DFT results

Crystal & Space group & System & observed & Method & Remark & Result \\
\hline
beta-iron tetraphosphide & C2/c & N interstitial defect (N$_\text{i}$) & - & the study of a defect (r2SCAN, against HSE06's band edges) & - & mid-gap defect formation energy in the most favourable chemical-potential limit 3.26 eV; interstitial formation energy at mid-gap (elemental reference) 2.23 eV \\
ErCuSi & P6$_3$/mmc & - & volume = 17.96 Å³/atom (diffraction) & DFT-r2SCAN & - & atomic volume 18 A^3/atom \\
SrBe$_3$O$_4$ & P$\bar{6}$2c & - & - & an optimally tuned hybrid (PBE-based) & - & tuned short-range exact-exchange mixing parameter 32.2 %; position variance ⟨r²⟩ − ⟨r⟩² of the tuning Wannier function 1.14 Å² \\
Hg$_2$Sn$_3$Se$_8$ & C2/m & - & - & r2SCAN+rVV10 & - & bulk modulus B$_0$ 37 GPa \\
HfTi$_2$N$_2$ & Immm & - & - & DFT-PBEsol & - & formation energy from the elements -1.7 eV/atom \\
Ba$_{11}$Sb$_{10}$ & Immm & element: Sb, temperature: 1000, vacancies: 2 & - & PET-MAD, by classical dynamics & an upper limit & log₁₀ D*(Sb) (value or upper bound, 1000 K, 2% Sb vacancies, uMLIP MD) -7.84 cm²/s \\
walstromite (BaCa$_2$Si$_3$O$_9$) & - & (001)-oriented surface & - & HSE06, as a correction to r2SCAN & - & electron affinity (EA) from the HSE06 hybrid functional 0.14 eV; HSE06 ionization potential of the most stable surface 6.64 eV \\
monticellite (calcium magnesium orthosilicate) & - & - & - & a search for surface states (r2SCAN) & - & calculated extension of filled surface states into the gap from the valence band edge 0.22 eV \\
CaGe$_3$S$_4$ & Pm & - & - & r2SCAN+rVV10 & - & bulk modulus B$_0$ 46 GPa \\
Cu$_{24}$FeSn$_4$W$_3$S$_{32}$ & I$\bar{4}$2m & - & - & DFT-HSE06 & - & calculated E$_{gap}$ 0.0 eV \\
Li$_3$Ag$_3$Sn$_2$ & R3m & - & - & DFT-r2SCAN & - & atomic volume 18 A^3/atom \\
TiWB(010) surface & Cmcm & - & - & DFT-r2SCAN & - & adsorption energy of intact H$_2$O (r²SCAN) -0.89 eV \\
bismuth tetratitanate (Bi$_2$Ti$_4$O$_{11}$) & C2/c & - & - & r2SCAN (on a learned potential's structures, which DFT didn't relax again where its forces were small, with any size correction from that potential's own relaxations) & here with no correction for the supercell's size & 3D O vacancy migration barrier 1.07 eV \\
CuFeIrS$_4$(110) surface & Imma & slab: large & - & DFT-r2SCAN & - & adsorption energy of H$_2$O calculated with the r²SCAN functional -0.81 eV; adsorption energy of NH$_3$ calculated with the r²SCAN functional -1.35 eV; ΔE$_{ad}$(H$_2$O) − ΔE$_{ad}$(NH$_3$) from DFT with r²SCAN 0.543 eV \\
PdB26N27 & P1 & - & - & r2SCAN+rVV10 & - & largest atomic magnetic moment 0.28 Bohr magnetons; magnetization 0.00 T; FM stabilisation energy against the most favourable competing order -9 meV per magnetic atom \\
Ni$_3$Si$_4$(01$\bar{1}$8) surface & R$\bar{3}$m & no spin & - & DFT-r2SCAN & - & surface energy 1.6 J m⁻² \\
AcTiGe$_3$(10$\bar{1}$2) surface & P6$_3$/mmc & - & - & DFT-r2SCAN & - & work function φ 3.8 eV \\
Mn3Fe & Pmmm & (013) surface & - & DFT-r2SCAN & - & work function φ 4.1 eV \\
Y$_2$Ni$_{15}$Cu$_2$ & R$\bar{3}$m & - & - & DFT-r2SCAN & - & largest atomic magnetic moment 0.57 Bohr magnetons; magnetization 0.34 T; Fermi-level spin polarization magnitude 71 %; FM stabilisation energy against the most favourable competing order 27 meV per magnetic atom \\
Li$_3$ScI$_6$ & C2 & - & - & r2SCAN+rVV10 & - & shear modulus G 11 GPa; E-modulus 27 GPa \\
tetragonal barium molybdate(VI) & - & - & linear thermal expansion coefficient = 8.53 10⁻⁶/K (powder, 298 to 1273 K, high-temperature X-ray diffraction) & PBEsol, quasi-harmonic to first order & - & direction-averaged linear CTE at 300 K from PBEsol 12.4 ppm/K; PBEsol mean coefficient of linear thermal expansion (CLTE) between 300 and 1000 K 13.2 ppm/K; PBEsol Grüneisen parameter γ at 300 K 1.17; isochoric thermal pressure coefficient at 300 K calculated with the PBEsol functional 2.29 MPa/K \\
NbTe$_3$(100) surface & Cmcm & - & - & DFT-r2SCAN & - & N adsorption energy (r2SCAN) -0.15 eV \\
MnFe$_3$Al$_2$(100) surface & Cmmm & - & - & DFT-r2SCAN & - & surface energy 2.0 J m⁻² \\
HfZr$_5$N$_3$ & Cmmm & - & - & DFT-r2SCAN & - & formation energy from the elements -1.4 eV/atom \\
CeIrZn2 & Cmcm & (170) surface & - & DFT-r2SCAN & - & work function φ 3.3 eV \\
Ti$_3$Nb$_2$B$_6$ & Cmmm & Be interstitial defect (Be$_\text{i}$) & - & DFT-r2SCAN & with one B atom pushed out of its site, with the framework broken & binding energy of a single interstitial Be atom -3.42 eV \\
Nb$_3$Te$_2$(001) surface & I4/mmm & - & - & vdW-DF3-opt2 & - & surface energy 0.2 J m⁻² \\
V7W & R-3m & - & - & DFT-r2SCAN & - & formation energy from the elements 0.0 eV/atom \\
HfIr$_2$ & I4$_1$/amd & - & - & r2SCAN, from the Fermi surface & - & mean free-carrier plasma frequency ω$_{pl}$ 4.77 eV \\
AgZnGaSe$_3$ & I$\bar{4}$2d & - & - & a learned potential, harmonic, on a structure that the potential relaxed and DFT didn't & - & wavenumber of the lowest-lying q = 0 optical phonon computed with an ML potential (negative for an unstable mode) 26 cm^-1; MLIP highest zone-center phonon frequency without the non-analytical correction 275 cm^-1; lowest phonon frequency at cell-doubling wavevectors from a machine-learning potential (negative if imaginary) 20 cm^-1; imaginary soft-mode frequency from an ML potential (most negative value, 0 if none) 0 cm^-1; phonon ω$_{max}$ (MLIP) 279 cm^-1; first moment of the normalised phonon DOS from a machine-learned potential 150 cm^-1 \\
Mg$_5$In$_2$Se$_8$ & P$\bar{3}$m1 & - & - & r2SCAN+rVV10 & - & density 4.66 g cm⁻³; decomposition energy (negative if stable) 13 meV atom⁻¹; cohesive energy (E$_{coh}$) 3.59 eV/atom \\
InGaN$_2$ & Pna2$_1$ & - & - & r2SCAN+rVV10 & - & atomic volume 13 A^3/atom \\